Calculated properties

## hexagonal yttrium orthoaluminate in P6$_3$/mmc
GGA-PBEsol results
computed smallest valence-to-conduction band gap at the same k-point: 3.938 eV

## hexagonal tungsten phosphide (WP) in P-6m2
PET-MAD-S 1.6 (machine-learned potential) results
single-crystal elastic constant C44: 158.6 GPa

## rhombohedral Zr$_5$C$_2$N$_3$ in R-3m, -1.5% biaxial strain parallel to (0001)
GGA-PBE results
density of states within about 0.2 eV of the Fermi energy: 0.258 states/eV per atom
strain energy E$_s$: 9.212 meV per atom
average in-plane stress (tensile positive): -7.784 GPa

## rutile (titanium dioxide), under uniaxial strain of -1.6% in the [001] direction
GFN1-xTB (tight binding) results
atomic volume: 9.2 Å3/atom
lab value: unstrained TiO2 (P42/mnm): volume = 10.41 Å³/atom (diffraction)

## orthorhombic ordered Si$_{0.5}$Ge$_{0.5}$ in Pmma, +2.4% biaxial strain parallel to (100)
GGA-PBEsol results
atomic volume: 22.3 Å3/atom

## monoclinic Mg$_4$Bi$_2$BrCl in P2/m
PET-OMat-S (machine-learned potential) results
remark: doubtful: the cells may differ in a second way, such as a distortion that only some of them made, so their differences needn't come from the stated change
isotropic shear modulus μ (Hill approximation): 11.59 GPa
Hill-averaged Young's modulus: 30.52 GPa

## ScAgCrO₄ in Imma
PBE+U results
maximum local spin moment: 2.770 Bohr magnetons

## orthorhombic Ti$_5$V$_3$Si$_8$ in Cmmm, under uniaxial strain of +3% in the [001] direction
GGA-PBEsol results
atomic volume: 13.6 Å3/atom

## rhombohedral ordered Hf$_{0.5}$Zr$_{0.5}$C in R-3m
PW91 results
formation enthalpy: -1.03 eV per atom

## SiSb in P63/mmc
GGA-PBEsol results
bulk modulus K: 62 GPa

## tetragonal PbSn$_4$Se$_5$ in I4/mmm, under uniaxial strain of +2.25% in the [100] direction
vdW-DF-C09 results
strain energy E$_s$: 2.165 meV per atom
uniaxial stress (+ tensile, − compressive): 1.073 GPa

## silicon-I
GFN1-xTB (tight binding) results
isotropic shear modulus μ (Hill approximation): 46.99 GPa
Hill-averaged Young's modulus: 118.8 GPa
relative energy E$_{rel}$ (reference: R-3 structure): -177.8 meV per atom
lab value: shear modulus = 67 GPa (polycrystal, 298 K), Young's modulus = 162 GPa

## orthorhombic AgHg$_2$GaS$_4$ in Pmn2$_1$
PET-OMAD-S (machine-learned potential) results
bulk modulus K: 62 GPa

## trigonal BaCd$_2$Sb$_2$ in P-3m1
GGA-PBEsol results
remark: without LO-TO splitting
ω$_{max}$(Γ): 139 cm-1

## BiSbSeTe$_2$, sheet
DFT-LDA results
direction-averaged hole mass m$_h$ (harmonic mean): 0.251 mₑ
average in-plane Young's modulus of the sheet: 66.92 N/m

## rhombohedral Zr$_5$C$_2$As$_3$ in R-3m
GGA-PBEsol results
formation enthalpy: -1.00 eV per atom

## ZnGeS₂ in P4mm
optB88-vdW results
formation enthalpy: -0.31 eV per atom

## monoclinic Ta$_3$VN$_4$O$_4$ in Cm, under uniaxial strain of +3% in the [010] direction
r²SCAN results
maximum first-shell Ta–neighbour separation r$_{max}$: 2.271 Å
average lateral strain: -0.810 %

## tetragonal ordered Sc$_{0.5}$In$_{0.5}$N in P4/mmm, under uniaxial strain of -2% in the [110] direction
SevenNet-l3i5+D3(BJ) (machine-learned potential) results
remark: without LO-TO splitting
ω$_{max}$(Γ): 480 cm-1

## beta-SnS in Cmcm, -1.5% biaxial strain in the (100) plane
MACE-MPA-0+D3(BJ) (machine-learned potential) results
atomic volume: 23.3 Å3/atom
lab value: unstrained SnS (Pnma): volume = 24.31 Å³/atom (diffraction)

## orthorhombic SrTiO$_2$Se in Pmm2
DFT-LDA results
formation enthalpy: -2.59 eV per atom

## tetragonal Ba$_3$Ca$_3$AlBiO$_2$ in P-4m2
r²SCAN results
D$_{calc}$: 4.817 g/cm^3
average nearest-neighbor distance: 2.726 Å
unit-cell edge length a: 5.177 Å
c: 10.29 Å
average distance from the Al site to its 12 nearest neighbors: 3.640 Å

## Ga4Se3S, sheet, -1% biaxial strain in its plane
HSEsol results
valence band maximum below the vacuum level: 6.60 eV

## c-boron nitride, -2% biaxial strain parallel to (001)
r²SCAN results
atomic volume: 5.7 Å3/atom
lab value: unstrained BN (F-43m): volume = 5.91 Å³/atom (diffraction)

## rhombohedral PbMgSSe in R3m
GGA-PBEsol results
electron effective mass: 0.27 mₑ

## trigonal ordered CdS$_{0.25}$Se$_{0.75}$ in P3m1
r²SCAN results
unit-cell edge length a: 4.295 Å
c: 14.01 Å
D$_{calc}$: 5.333 g/cm^3
average nearest-neighbor distance: 2.612 Å

## trigonal Ge$_2$SbAsTe$_5$ in P3m1, -0.8% biaxial strain parallel to (0001)
HSE06@PBE results
remark: doubtful: the step to a band edge, which was taken from another method's bands, may not hold here
computed smallest valence-to-conduction band gap at the same k-point: 0.431 eV

## SrMg2Co9 in P63/mmc
GGA-PBE results
formation enthalpy: 0.10 eV per atom

## tetragonal ZrWO$_5$ in I4mm
GGA-PBE results
electron effective mass: 0.45 mₑ

## rhombohedral PtNi$_4$ in R-3m, +1% biaxial strain parallel to (0001)
GGA-PBE results
atomic volume: 12.3 Å3/atom

## trigonal indium phosphate (InPO$_4$) in P3$_1$21, under +1.5% shear between [1-100] and [11-20]
r²SCAN results
remark: doubtful: the result may have an error that comes from the set-up or the analysis
direction-averaged hole mass m$_h$ (harmonic mean): 6.067 mₑ

## MgZnTe2 in P3m1, +1.6% biaxial strain in the (0001) plane
GGA-PBEsol results
remark: without LO-TO splitting
ω$_{max}$(Γ): 255 cm-1